crystal & space group & case & method & remark & result & expt. \\
\hline
Ag2MgSe4Si & I-4 & - & Boltzmann equation in r²SCAN+rVV10 & - & off-diagonal fraction κ_OD/κ_L at room temperature (BTE, r2SCAN) 35.08 %; ratio of maximum to minimum directional lattice thermal conductivity at room temperature from the Boltzmann transport equation with the r2SCAN functional 1.08; lattice thermal conductivity along the least conductive direction at room temperature (BTE, r2SCAN) 0.42 W m⁻¹ K⁻¹; average phonon linewidth-to-frequency ratio at room temperature from the Boltzmann transport equation with r2SCAN 6.65 %; Tr(κ_L)/3 at room temperature from DFT (r2SCAN) and the Boltzmann transport equation 0.45 W m⁻¹ K⁻¹ & - \\
PPb2Pd3 & Cmc21 & - & DFT (r2SCAN) & - & V/N 19.4 Å3/atom & - \\
BCuHg2Se4 & I-4 & temperature: 300 & hybrid DFT (HSE06) & - & κ_L along c at room temperature (HSE06, phonon BTE) 0.79 W m⁻¹ K⁻¹ & - \\
NaScSnO4 & Pmc21 & - & Boltzmann equation in r²SCAN & - & off-diagonal fraction κ_OD/κ_L at room temperature (BTE, r2SCAN) 7.61 %; ratio of maximum to minimum directional lattice thermal conductivity at room temperature from the Boltzmann transport equation with the r2SCAN functional 3.31; lattice thermal conductivity along the least conductive direction at room temperature (BTE, r2SCAN) 3.69 W m⁻¹ K⁻¹; average phonon linewidth-to-frequency ratio at room temperature from the Boltzmann transport equation with r2SCAN 1.73 %; average lattice thermal conductivity at room temperature (r2SCAN) 6.68 W m⁻¹ K⁻¹ & - \\
K3Cu3Nb2Se8 & C2/c & - & HSE06, with r²SCAN's spin-orbit correction & - & computed photodiode band gap 2.41 eV & - \\
AuGe3Sr2 & C2/m & - & DFT (r2SCAN) & - & magnetization M 0.00 Bohr magnetons per atom & - \\
skutterudite Ir2S3Sn3 & - & - & a photodiode's simulation (drift-diffusion, with HSE06's gap and AMSET on r²SCAN's bands) & - & saturation photocurrent density 4351.9 A/cm² & - \\
chalcopyrite zinc silicon phosphide & - & - & r²SCAN's bands fitted to HSE06's (with spin-orbit coupling) & - & E_CBM − E_VBM of the bands used (HSE06+SOC) 1.98 eV & - \\
IrLa5S4 & I4/m & - & DFT (r2SCAN) & - & signed spin polarisation of the current (majority +, minority −) 0.00 %; min. plasma freq. over all directions 2.09 eV; maximum plasma frequency over all directions 2.50 eV; ρλ figure of merit 24.8 10⁻¹⁶ Ω m²; best-axis ρλ product 19.6 10⁻¹⁶ Ω m²; (ρλ)_max (worst axis) 28.6 10⁻¹⁶ Ω m² & - \\
ilmenite-type lithium metaarsenate & - & - & DFT (r2SCAN) & - & phonon thermal conductivity κ_ph in the direction where it is highest, from the Boltzmann equation with r2SCAN at room temperature 28.57 W m⁻¹ K⁻¹; lattice thermal conductivity enhancement on isotopic purification at room temperature (r2SCAN) 0.5 % & - \\
La3ZnGa2 & P-3m1 & - & DFT (r2SCAN) & - & signed spin polarisation of the current (majority +, minority −) 0.00 %; min. plasma freq. over all directions 2.86 eV; maximum plasma frequency over all directions 2.98 eV; ρλ figure of merit 25.0 10⁻¹⁶ Ω m²; best-axis ρλ product 23.0 10⁻¹⁶ Ω m²; (ρλ)_max (worst axis) 26.1 10⁻¹⁶ Ω m² & - \\
ordered Hg0.4Cd0.4Zn0.2Te & I-4m2 & - & strained cells' levels (r²SCAN, without spin-orbit coupling) & - & valence-band deformation potential 2.6 eV & - \\
InMoZr2 & P4/mmm & - & DFT (r2SCAN) & - & bulk elastic modulus 123 GPa & - \\
PbFCl-type LaSeF & P4/nmm & - & hybrid DFT (HSE06) & - & computed min. direct gap 1.99 eV & band gap 2.2 eV \\
Sr3Hg2 & P4/mbm & wavelength: 555, thickness: 10 & PBEsol, from the optical spectrum & - & Drude plasma frequency 2.69 eV & - \\
CdI2-type silicon disulfide & - & - & full matrix elements in PBEsol, on HSE06's bands & - & μ_e from full e–ph matrix elements 90 cm²/(V s) & - \\
Ag2ZnGa & Imm2 & - & DFT (r2SCAN) & - & shear elastic modulus 37 GPa; tensile modulus 98 GPa & - \\
AgGaS3Zn & I-42d & - & hybrid DFT (HSE06) & - & V/N 21.1 Å3/atom & - \\
yttrium chromate(V) & I41/amd & - & r²SCANh & - & heat of formation -2.78 eV per atom & - \\
ordered Mg0.8Cd0.2Te & P3m1 & - & a fit to the RPA's screening (on r²SCAN's bands) & - & screening wave vector 1.09 Å⁻¹ & - \\
Na4Ni5O10 & P-1 & - & Boltzmann equation in r²SCAN+U & without scattering by spins & ratio of maximum to minimum directional lattice thermal conductivity at room temperature from the Boltzmann transport equation with r2SCAN+U 2.31; smallest principal value of the lattice thermal conductivity tensor at room temperature from the Boltzmann transport equation with r²SCAN+U 4.67 W m⁻¹ K⁻¹; average lattice thermal conductivity at room temperature from the Boltzmann transport equation with r2SCAN+U 8.38 W m⁻¹ K⁻¹; average lattice thermal conductivity at room temperature for a grain size of 20 nm (r2SCAN+U) 4.07 W m⁻¹ K⁻¹ & - \\
HfTiSb & I4/mmm & - & r²SCAN, with independent particles & - & 365 nm k value of the film 2.09; refractive index n of the film at 365 nm 2.64 & - \\
Nb2Sb4O11 & P-1 & - & r²SCAN with the gap of HSE06, with independent particles & - & 532 nm k value of the film 0.00; refractive index n of the film at 532 nm 2.38 & - \\
AlCuMg2S4 & I-42m & - & DFT (r2SCAN) & - & mass per unit volume 2.71 g/cm³; E_compound − E_competing phases 30 meV atom⁻¹; E_coh 4.13 eV per atom & - \\
AgErTe2 & P-421m & - & r²SCAN+rVV10 & - & mass per unit volume 7.71 g/cm³; E_compound − E_competing phases 0 meV atom⁻¹ & density 7.6 g/cm³ (tetragonal, AgGdTe2 type, single crystal, X-ray) \\
As3Pb4 & R-3m & - & rev-vdW-DF2 & - & mass per unit volume 8.68 g/cm³; E_compound − E_competing phases 11 meV atom⁻¹; total DOS at the Fermi energy 0.35 per eV per atom & - \\
Tl3TaO4 & P63 & - & r²SCANh & without LO-TO splitting & highest-frequency Γ mode without LO–TO splitting 847 cm^-1 & - \\
S2Te2Y3 & C2/m & - & r²SCAN+rVV10 & - & computed band gap 0.00 eV & - \\
Sc2GeTe4 & C2/m & temperature: 300 & hybrid DFT (HSE06) & - & κ_L along c at room temperature (HSE06, phonon BTE) 1.01 W m⁻¹ K⁻¹ & - \\
NbNi2Pb2Sc & R3m & - & strained cells' stresses (r²SCAN) & - & longitudinal elastic modulus (AMSET input) 206 GPa & - \\
tristrontium aluminate & I4/mmm & - & PBE0 & without LO-TO splitting & highest-frequency Γ mode without LO–TO splitting 748 cm^-1 & - \\
BiSb3Se6 & P21/m & - & phonons at Γ and the response to a field (r²SCAN+rVV10) & - & static dielectric constant used in AMSET 78.9; ħω_po 15 meV & - \\